Simulation summary

## 2H-molybdenum ditelluride, at 2 GPa
DFT-HSE06 results
theoretical E$_{g}$^dir: 1.465 eV
experiment: MoTe2 (P63/mmc) at ambient pressure: smallest direct gap = 1.06 eV (spectroscopic ellipsometry)

## rhombohedral Ge$_{3}$Si in R3m, +2% biaxial strain in the (0001) plane
GW (G₀W₀@HSE06) results
theoretical E$_{g}$^dir: 0.793 eV

## monoclinic Rb$_{2}$ZrCl$_{2}$I$_{4}$ in C2/m, +1.5% biaxial strain in the (001) plane
vdW-DF3-opt2 results
theoretical E$_{g}$^dir: 2.027 eV

## tetragonal AgCuCdGeS$_{4}$ in I$\bar{4}$
HLE17 results
theoretical E$_{g}$^dir: 1.161 eV

## orthorhombic InAl$_{3}$P$_{3}$Sb in Pmm2, +3% biaxial strain in the (001) plane
DFT-HSE06 results
theoretical E$_{g}$^dir: 1.599 eV
strain-induced change in total energy: 14.30 meV per atom
average in-plane normal stress (+ tensile, − compressive): 3.127 GPa

## Sc2InGaN4 in P2/m, +2.4% biaxial strain in the (001) plane
DFT-HSE06 results
theoretical E$_{g}$^dir: 3.024 eV

## herzenbergite (tin monosulfide), at 1.5 GPa
DFT-PBEsol results
theoretical E$_{g}$^dir: 0.495 eV
experiment: SnS (orthorhombic, Pnma) at ambient pressure: smallest direct gap = 1.3 eV (bulk)

## rhombohedral Sn$_{4}$S$_{7}$Se in R3m, at 6 GPa
DFT-PBEsol results
theoretical E$_{g}$^dir: 0.559 eV

## K2ScSbTe3S in Pm, +2.4% uniaxial strain along [001]
DFT-HSE06 results
theoretical E$_{g}$^dir: 1.983 eV

## orthorhombic MgZr$_{2}$O$_{5}$ (magnesium zirconium oxide) in Cmcm
DFT-HSE06 results
theoretical E$_{g}$^dir: 6.185 eV

## Li6PO5Br in F-43m
DFT-PBEsol results
theoretical E$_{g}$^dir: 5.289 eV

## tetragonal TiSiC$_{2}$ in P$\bar{4}$m2
HSEsol results
theoretical E$_{g}$^dir: 1.546 eV

## CaTiO3 in R-3
PBE0 results
theoretical E$_{g}$^dir: 6.264 eV
experiment: CaTiO3 (orthorhombic perovskite, Pnma): smallest direct gap = 3.5 eV (Gamma-Gamma, approximate)

## orthorhombic InSbS$_{3}$ in Cmc2$_{1}$
rVV10 results
theoretical E$_{g}$^dir: 1.128 eV

## tetragonal YZrTaO$_{6}$ (yttrium zirconium tantalum oxide) in P4$_{2}$nm, on the lattice of ScZrTaO6
DFT-HSE06 results
theoretical E$_{g}$^dir: 5.275 eV

## monoclinic Rb$_{2}$PdHg$_{2}$Cl$_{8}$ (rubidium palladium mercury chloride) in C2/m, +1.5% shear strain between [010] and [001]
mBEEF results
theoretical E$_{g}$^dir: 2.217 eV

## pyrochlore indium germanate
DFT-HSE06 results
theoretical E$_{g}$^dir: 3.178 eV
experiment: In2Ge2O7 (C2/m): band gap = 4.43 eV

## Sr2ScTaO6 in I4/m
PBEsol0+SOC results
theoretical E$_{g}$^dir: 5.771 eV

## orthorhombic InGa$_{3}$PSb$_{2}$As in Pmm2, -3% uniaxial strain along [001]
DFT-HSE06 results
theoretical E$_{g}$^dir: 0.582 eV
strain-induced change in total energy: 5.115 meV per atom
uniaxial stress (tension positive): -1.994 GPa

## β-silver cadmium iodide in I$\bar{4}$2m, +2.4% biaxial strain in the (100) plane
HISS results
theoretical E$_{g}$^dir: 3.339 eV
strain-induced change in total energy: 1.808 meV per atom
average in-plane normal stress (+ tensile, − compressive): 0.296 GPa

## orthorhombic K$_{3}$AlP$_{2}$ (potassium aluminum phosphide) in Ibam
HLE17 results
theoretical E$_{g}$^dir: 1.814 eV

## monoclinic Sc$_{2}$GaAlN$_{4}$ (scandium gallium aluminum nitride) in P2/m, -1% uniaxial strain along [100]
GW (G₀W₀@r2SCAN) results
theoretical E$_{g}$^dir: 2.305 eV

## triclinic Ag$_{2}$Al$_{2}$Se$_{2}$TeS in P1, at 2 GPa
CAM-B3LYP results
theoretical E$_{g}$^dir: 5.090 eV

## Zn4S2SeTe in Pm, +1.6% uniaxial strain along [100], other dimensions held
DFT-PBEsol results
theoretical E$_{g}$^dir: 0.808 eV